Computed values

At the PET-OMat-S (machine-learned potential) level, a substitutional vanadium impurity at the Cr site in TaWCr2 [Fm-3m, cubic] (1 out of 16) shows a substitution energy of 0.0 eV. According to SG4, a substitutional Sn impurity at the Ga site (site 3 of 6) in Ga6PAs5 [Pm, monoclinic] (1 out of 12) (remark: doubtful) has a substitution energy of 1.2 eV. At the rev-vdW-DF2 level, Ba2Ag4Sn3Ge [P-4m2] shows a density of states within about 0.4 eV of the Fermi level of 0.471 states/eV per atom. According to rVV10, a 2D form of PtPdSe4 [C2/m, monoclinic] (1L) has a calculated band gap of 0.6 eV. At the DFT-PBEsol level, Sm2O3 [P-3m1] shows a volume of 14 Å³ per atom. Experiment gives Sm2O3 (C2/m) a volume of 14.97 Å³/atom (diffraction). According to WC, SrFe2In3 [Cmcm, orthorhombic] (remark: not the ground state) has a density of states within about 0.4 eV of the Fermi level of 0.911 states/eV per atom, a spin polarisation near the Fermi level of -52.41 % and a largest spin moment on one atom of 2.552 μB. At the PET-OMat-S+D3(BJ) (machine-learned potential) level, a substitutional Sc impurity at the W site in WMo3Se8 [P-6m2, hexagonal] (1 out of 4) shows a substitution energy of -0.9 eV. At the DFT-PBEsol level, a (100)-oriented surface of niobium tetratelluride (NbTe4) [P4/mcc, tetragonal] (d_slab = 13.0 Å) shows a surface energy of 0.2 J/m². According to WC, a substitutional Ru impurity at the W site in WAl5 [P6_322, hexagonal] (1 out of 6) has a density of states within about 0.4 eV of the Fermi level of 0.226 states/eV per atom. According to rVV10, a substitutional Nb impurity at the Sn site in ZrTi2SnS8 [P2/m, monoclinic] (1 out of 4) has a substitution energy of -2.4 eV. According to HSEsol, the (11-20) surface of YPt2Al [R-3m] (8.7 Å film) has a density of states within about 0.2 eV of the Fermi level of 0.462 states/eV per atom. According to vdW-DF3-opt2, a (110)-oriented SrCa2Zn3 surface [P4/mmm, tetragonal] (d_slab = 5.2 Å) has a density of states within about 0.2 eV of the Fermi level of 0.742 states/eV per atom. According to DD-PBE0, Ba2SrV2O8 [R-3m] has a calculated band gap of 6.3 eV. According to HSE12, Li3TbBi2 [P-3m1, trigonal] has a net magnetic moment of 1.0 μB per atom. At the DFT-PBEsol level, a (11-20)-oriented RuIr surface [P-6m2, hexagonal] (d_slab = 5.4 Å) shows a surface energy of 3.7 J/m². At the DFT-HSE06 level, a (010)-oriented surface of zirconium monogermanide (ZrGe) [Cmcm, orthorhombic] (d_slab = 5.0 Å) shows a density of states within about 0.2 eV of the Fermi level of 0.371 states/eV per atom. According to DFT-PBEsol, a neutral missing Nb atom in TiNbMo2N4 [P-6m2, hexagonal] (32-atom cell, μ_i = μ_i(pure element)) has a formation energy of 4.1 eV. At the DFT-PBEsol level, La2Rh5B4 [Fmmm, orthorhombic] shows a density of states within about 0.4 eV of the Fermi level of 0.345 states/eV per atom. According to DFT (LDA), a (100) surface slab of YNi2Zn4 (thickness t ≈ 10 Å (ordered-cell indices)) has a density of states within about 0.2 eV of the Fermi level of 0.569 states/eV per atom. According to DFT (LDA), BiSbSSe2 [Pm, monoclinic] has a formation energy of -0.3 eV per atom. According to HSE06+D3(BJ), Sb substituting for S in WMoSSe3 [Pmm2] (1 in 8) (remark: doubtful) has a net spin moment of the cell of 0.250 μB and a largest spin moment on one atom of 0.053 μB. At the TM level, a (100) film of SrPd2Si2 (about 8 Å thick) shows a work function of 3.8 eV. According to DFT-r2SCAN, a substitutional Pd impurity at the Ni site in CoPt9Ni2 [P4/mmm, tetragonal] (1 out of 8) has a lattice constant a of 3.865 Å, a lattice constant c of 11.60 Å, a mean distance from the doped site to its 12 nearest neighbours of 2.771 Å and a change in volume per atom of 0.556 %. At the r2SCAN+rVV10 level, a substitutional Li impurity at the Cu site (next to 4 Ag and 8 Al) in AgCu3Al12 [Fmmm, orthorhombic] (1 out of 6) shows a substitution energy of -0.1 eV.